DFT results

## K2Pb2O3 (#199)
hybrid DFT (HSE06) results
theoretical band-gap energy: 2.39 eV

## Co4Ge3As (#6)
DFT (r2SCAN) results
ΔEf: -0.12 eV atom⁻¹

## Yb3Ga2Si3O12 (Ia-3d)
DFT (r2SCAN) results
remark: the magnetic order is undecided
net magnetization: 0.01 μB/atom

## VNi14Si (#47), (011) face
DFT (r2SCAN) results
remark: on the VNi7 side of (011), N next to V, H to Ni and V
r²SCAN barrier height ΔE‡ for dissociating adsorbed NH3: 0.91 eV
ETS(NH3 dissociation, r²SCAN): -0.35 eV

## monoclinic RhBi2
r²SCAN+rVV10 results
density: 11.78 g cm⁻³
energy relative to competing phases: -49 meV/atom
cohesive energy: 3.84 eV atom⁻¹
density of states at the Fermi energy: 0.16 per eV per atom
experiment: density 11.94 g/cm³ (α, X-ray)

## MgBe2P2 (P-3m1)
hybrid DFT (HSE06) results
theoretical minimum direct band gap: 3.50 eV

## Ba2HoGaSe5 (#2)
hybrid DFT (HSE06) results
ΔEf: -1.87 eV atom⁻¹

## TiRe4Si (#65)
DFT (r2SCAN) results
energy relative to competing phases: 4 meV/atom

## InNbO3 (R-3), (0001) surface
r²SCAN+rVV10 results
specific surface energy: 0.15 J/m2

## WC-type NbN
DFT (PBEsol) results
K0: 338 GPa
experiment: NbN (hexagonal epsilon-NbN, P63/mmc): bulk modulus 373.3 GPa (ceramic, 300 K, ultrasonic interferometry)

## Mg2WPt9 (#123)
DFT (r2SCAN) results
average volume per atom: 15.2 Å3/atom

## Ba4Zr3TiO12 (Im-3m)
r²SCAN+rVV10 results
density: 6.21 g cm⁻³
energy relative to competing phases: 9 meV/atom
cohesive energy: 6.91 eV atom⁻¹

## ordered MgHf0.25Ti0.75N2 (#166)
r²SCAN+rVV10 results
density: 5.47 g cm⁻³
energy relative to competing phases: 22 meV/atom
cohesive energy: 5.83 eV atom⁻¹

## Zn4Ta2O9 (#165)
hybrid DFT (HSE06) results
theoretical band-gap energy: 4.76 eV

## Ca3VAs3 (Pnma)
r²SCAN+rVV10 results
ΔEf: -1.16 eV atom⁻¹

## K3RhHfSb3F24 (#25)
DFT (r2SCAN) results
remark: the magnetic order is undecided
net magnetization: 0.09 μB/atom

## RhVO4 (#12)
r²SCAN+U results
ΔEf: -1.76 eV atom⁻¹

## příbramite (CuSbSe2) (#62)
the study of doping limits (r²SCAN+rVV10, against HSE06's band edges) results
EF − EV at the p-type doping limit: -0.31 eV
n-type pinning energy below the CBM: 0.48 eV

## monoclinic La2SiO5, Cu interstitial
the study of a defect (r²SCAN, against HSE06's band edges) results
defect formation energy E_f (EF at midgap, most favorable chemical potentials): 2.10 eV
copper interstitial defect formation energy relative to the pure element, with the Fermi level at midgap: 2.10 eV

## Li4MgZn11In20Te8Se36 (C2)
r²SCAN+rVV10 results
average volume per atom: 27.9 Å3/atom

## Zr3Ir3SiP2 (#62)
DFT (r2SCAN) results
K0: 227 GPa

## Rb8AuMo8Sb7O48 (C2), (100) surface
DFT (r2SCAN) results
ionization potential: 6.40 eV

## Mg9Mo3O16 (P2)
r²SCAN+U results
average volume per atom: 11.1 Å3/atom

## Y2Re3Ir (#166), (10-17) face
DFT (r2SCAN) results
specific surface energy: 2.31 J/m2

## CsTaTeO6 (#74)
DFT (r2SCAN) results
average volume per atom: 15.3 Å3/atom

## Ta7Sb2Se (#25)
DFT (r2SCAN) results
average volume per atom: 19.4 Å3/atom

## Ag2BiCuAl4O12 (Pmmm), neutral O vacancy, O-rich
DFT (r2SCAN) results
formation enthalpy: 2.11 eV

## ordered Zr11Ta0.5Nb0.5O12N8 (#6)
r²SCANh results
net magnetization: 0.00 μB/atom

## Ra3Ba4O2(O2)5 (I4/mmm)
hybrid DFT (HSE06) results
theoretical minimum direct band gap: 3.29 eV
theoretical SOC-corrected band gap: 2.51 eV
density: 6.78 g cm⁻³
energy relative to competing phases: 31 meV/atom

## K2H(NH2) (#52)
hybrid DFT (HSE06) results
theoretical band-gap energy: 3.94 eV

## Mg3Si4O10(O2) (#9), (100) face
r²SCAN+rVV10 results
remark: may be polar
specific surface energy: 1.68 J/m2

## Ba3Ir2O9 (#167)
DFT (r2SCAN) results
net magnetization: 0.00 μB/atom